Simulation summary

r2SCAN run on orthorhombic PdZrSi (Pnma), manganese substituting for palladium (Mn_Pd), 1 out of 8 finished: a-axis length = 6.620 angstrom, lattice parameter b = 3.899 angstrom, lattice parameter c = 7.624 angstrom, ⟨dNN⟩ (dopant site, 12-fold coordination) = 2.829 angstrom, relative change in mean atomic volume = -0.089 %
r2SCAN run on tetragonal Al2GaN3 (P4/nmm), phosphorus substituting for nitrogen (P_N) (next to 5 Al and 1 Ga), 1 out of 24 finished: a-axis length = 2.934 angstrom, lattice parameter c = 12.49 angstrom, ⟨dNN⟩ (dopant site, 6-fold coordination) = 2.234 angstrom, relative change in mean atomic volume = 3.872 %
r2SCAN run on trigonal In3Pt2RhLa3 (P31m), lead substituting for indium (Pb_In), 1 out of 9 finished: a-axis length = 7.790 angstrom, lattice parameter c = 4.094 angstrom, ⟨dNN⟩ (dopant site, 12-fold coordination) = 3.255 angstrom, relative change in mean atomic volume = 0.417 %
r2SCAN run on orthorhombic AlAuY (Pnma), gallium substituting for gold (Ga_Au), 1 out of 8 finished: a-axis length = 7.208 angstrom, lattice parameter b = 4.446 angstrom, lattice parameter c = 7.760 angstrom, ⟨dNN⟩ (dopant site, 4-fold coordination) = 2.695 angstrom, relative change in mean atomic volume = -0.082 %
r2SCAN run on orthorhombic Fe4Sr4O11 (Cmmm) (remark: not the ground state) finished: a-axis length = 7.662 angstrom, lattice parameter b = 10.96 angstrom, lattice parameter c = 5.460 angstrom; vs lab value: a = 7.702, b = 10.974, c = 5.473 Å (diffraction, on the paper's own axes)
r²SCAN+rVV10 run on tetragonal Ta2Se (P4/nmm), silver substituting for tantalum (Ag_Ta) (13-fold site), 1 out of 16 finished: a-axis length = 3.379 angstrom, lattice parameter c = 10.04 angstrom, ⟨dNN⟩ (dopant site, 13-fold coordination) = 3.004 angstrom, relative change in mean atomic volume = 1.278 %
r2SCAN run on Si4C3Ge (Pm) finished: a-axis length = 5.415 angstrom, lattice parameter b = 3.223 angstrom, lattice parameter c = 5.756 angstrom
r2SCAN run on rhombohedral SnBaK2I6 (R3), calcium substituting for potassium (Ca_K) (site 1 of 2), 1 out of 6 finished: a-axis length = 8.657 angstrom, lattice parameter c = 22.50 angstrom, ⟨dNN⟩ (dopant site, 6-fold coordination) = 3.183 angstrom, relative change in mean atomic volume = -0.952 %
r2SCAN run on cubic Pt7Sc (Fm-3m) finished: a-axis length = 7.922 angstrom
r2SCAN run on tetragonal rutile tin dioxide, gold substituting for tin (Au_Sn), 12.5% Au-doped finished: a-axis length = 4.797 angstrom, lattice parameter c = 3.193 angstrom, ⟨dNN⟩ (dopant site, 6-fold coordination) = 2.078 angstrom, relative change in mean atomic volume = 0.814 %
r2SCAN run on orthorhombic NiNbB2 (Pnma) finished: a-axis length = 5.997 angstrom, lattice parameter b = 3.125 angstrom, lattice parameter c = 8.159 angstrom, crystal density = 7.525 g/cc, average nearest-neighbor distance ⟨dNN⟩ = 2.009 angstrom, shortest interatomic distance = 1.813 angstrom
r2SCAN run on hexagonal Zn2Ni6Ge (P-62m) finished: a-axis length = 6.774 angstrom, lattice parameter c = 2.571 angstrom